First-principles data

* Mg₂Pu in Fd-3m: PET-OMat-S (machine-learned potential) volume 25.4 Å³ per atom
* perovskite-type BRh₃Y in Pm-3m: MACE-MPA-0 (machine-learned potential) volume 14.9 Å³ per atom [measured: volume 14.44 Å³/atom (diffraction)]